First-principles data

Crystal; Space group; System; Method; Remark; Result; observed
CoCu8; I4/mmm, #139; -; PET-OMat-S (machine-learned potential); -; formation enthalpy 0.09 eV/atom; -
Mo3RuIrPt; Amm2; +1.2% uniaxial strain along [001]; PBEsol; -; volume per atom 14.7 Å^3/atom; -
Ta5W4; I4/mmm; -; PET-OMat-S (machine-learned potential); -; lowest zone-centre optic mode frequency (negative when imaginary) 91.70 cm⁻¹; -
Co4Pt5In; P4/mmm; -; PET-OMat-S (machine-learned potential); -; formation enthalpy -0.09 eV/atom; -
Ge3Ni2Sc2; Cmcm, #63; -1.5% equibiaxial strain in (001); r2SCAN; -; volume per atom 15.4 Å^3/atom; -
GeSeTe; P1, #1; -; r²SCAN+D3(BJ); -; volume per atom 30.1 Å^3/atom; -
CrInPt6; P4/mmm, #123; -; LDA; -; "DOS within ~0.2 eV of E_F 1.123 states/eV per atom; near-E_F spin polarization 48.91 %; largest on-site spin moment 2.209 μ_B; E_MAE (easy axis > 0) -0.122 meV/atom; volumetric magnetocrystalline anisotropy K_mc (positive for easy axis, negative for easy plane) -1.290 MJ/m³; orbital magnetic moment of the most magnetic element 0.161 μ_B"; -
IrNb5; Cmmm, #65; under 12 GPa; LDA; -; DOS within ~0.2 eV of E_F 0.579 states/eV per atom; -
Sr2IrO4; I4/mmm; -; MACE-MPA-0 (machine-learned potential); -; volume per atom 14.3 Å^3/atom; Sr2IrO4 (I41/acd): volume = 13.89 Å³/atom (diffraction)
Ag4InMn3; I4/mmm, #139; -; PBEsol+DMFT; not the ground state; "largest lasting magnetic moment of any d shell in the paramagnetic regime 3.769 μ_B; largest instantaneous d-shell moment m_inst 3.856 μ_B"; -
demicheleite-(I) (bismuth sulfide iodide); Pnma, #62; -; PBE0@PBE; -; calculated lowest direct band-gap energy E_dir 3.187 eV; smallest direct gap = 1.63 eV (room-temperature photoluminescence peak)
Co2Fe5Ni; R3m, #160; +1.2% equibiaxial strain in (0001); PBEsol+DMFT; -; "largest lasting magnetic moment of any d shell in the paramagnetic regime 2.251 μ_B; largest instantaneous d-shell moment m_inst 2.592 μ_B"; -
Ag3Co12Pd; P-6m2, #187; -; LDA; -; magnetic moment 1.18 μ_B/atom; -
BaNbS3; Pm-3m, #221; -; PBEsol; -; formation enthalpy -1.54 eV/atom; -
AuPd6Pt; P4/mmm, #123; -; PET-OMat-S (machine-learned potential); without LO-TO splitting; highest-frequency Γ mode without LO–TO splitting 200 cm⁻¹; -
Cu2V; Immm, #71; -; r2SCAN; doubtful; DOS within ~0.4 eV of E_F 0.772 states/eV per atom; -